Simulation summary

Task: estimate the MACE-MPA-0 (machine-learned potential) result for SrNi4O8 (R-3m, no. 166) (remark: without LO-TO splitting).
Answer: highest Γ-point phonon frequency 578 1/cm

Task: estimate the PET-OMat-S (machine-learned potential) result for Pb3Sn3S4Se2 (P3m1, no. 156) (remark: without LO-TO splitting).
Answer: highest Γ-point phonon frequency 220 1/cm

Q: What does r2SCAN give for Cd2Zn3S2Se3 (Imm2) (-2.25% uniaxial strain along [010], other dimensions held) (remark: without LO-TO splitting)?
A: The highest Γ-point phonon frequency is 311 1/cm.

Q: What does PET-OMAD-S+D3(BJ) (machine-learned potential) give for LuHBr2 (P6_3/mmc, no. 194) (remark: without LO-TO splitting)?
A: The highest Γ-point phonon frequency is 1195 1/cm.

Q: What does PBEsol give for AgAlO2 (P63/mmc) (+3.38% shear strain between [11-20] and [0001]) (remark: without LO-TO splitting)?
A: The highest Γ-point phonon frequency is 781 1/cm.
Experimentally, unstrained AgAlO2 (3-layer polytype, R-3m) has a highest zone-centre phonon of 711 cm⁻¹ (powder, Raman).

Q: What does HSE06 give for MoPdGeSi (Pmn2_1, no. 31) (remark: without LO-TO splitting)?
A: The highest Γ-point phonon frequency is 406 1/cm.

Task: estimate the HISS result for GdAgO (P4/nmm, no. 129) (remark: without LO-TO splitting).
Answer: highest Γ-point phonon frequency 526 1/cm

Q: What does PBEsol give for CoPt8 (I4/mmm, no. 139) (at 5 GPa) (remark: without LO-TO splitting)?
A: The highest Γ-point phonon frequency is 194 1/cm.

Q: What does HSE06 give for Zn2GaAl2 (I4/mmm, no. 139) (remark: without LO-TO splitting)?
A: The highest Γ-point phonon frequency is 314 1/cm.

Q: What does HSE06 give for RbBaSbCl6 (P312, no. 149) (remark: without LO-TO splitting)?
A: The highest Γ-point phonon frequency is 242 1/cm.

Q: What does LDA give for ScCoFeGe2 (I-4m2) (-1.5% biaxial strain in the (001) plane) (remark: without LO-TO splitting)?
A: The highest Γ-point phonon frequency is 359 1/cm.

Q: What does PBEsol give for Zn4InGaO7 (P63/mmc) (+1% uniaxial strain along [1-100]) (remark: without LO-TO splitting)?
A: The highest Γ-point phonon frequency is 617 1/cm.

Q: What does Stillinger-Weber (force field) give for Zn6SeSTe4 (I222, no. 23) ((010) biaxial strain, ε = -0.8%) (remark: doubtful: it relaxed to a cell whose proportions differ from the given one's by over 8%; without LO-TO splitting)?
A: The highest Γ-point phonon frequency is 391 1/cm.

Q: What does PBEsol give for In4Al3NP6 (R3m) (on the lattice of Ga4Al3NP6) (remark: without LO-TO splitting)?
A: The highest Γ-point phonon frequency is 584 1/cm.

Task: estimate the MACE-MPA-0+D3(BJ) (machine-learned potential) result for Sr2ZrTiO6 (C2/m, no. 12) (remark: without LO-TO splitting).
Answer: highest Γ-point phonon frequency 798 1/cm

Q: What does PBEsol give for Mn4Pd3Pt (P4/mmm) (remark: not the ground state; without LO-TO splitting)?
A: The highest Γ-point phonon frequency is 250 1/cm.